DFT results

orthorhombic copper(I) dicyanamide (Cmcm) by r2SCAN+D3(BJ) → ΔEf 0.30 eV/atom
orthorhombic plutonium monosilicide (Pnma) by r2SCAN meta-GGA → average volume per atom 22.4 Å3/atom; vs experiment: volume = 21.85 Å³/atom (diffraction)
orthorhombic CuCd2ScTe4 (Aem2) by HSE06 hybrid DFT → average volume per atom 33.0 Å3/atom
orthorhombic HfV2C2 (Immm) by HSE06 hybrid DFT → average DOS within approximately ±0.2 eV of the Fermi level 0.243 states/eV per atom
tetragonal KNaAl2Ge2 (P4mm), at 4 GPa by DFT (PBEsol) → average volume per atom 21.1 Å3/atom
rhombohedral Cs5AgAs2 (R-3m) by HSE06 hybrid DFT → ΔEf -0.35 eV/atom
orthorhombic Mn6CoPtNi4 (Amm2) by PET-OMat-S (machine-learned potential) → bulk modulus 171 GPa
cubic Mg4Hf4Cu3AgZn4 (P-43m) by HSE06 hybrid DFT → calculated bandgap energy 0.00 eV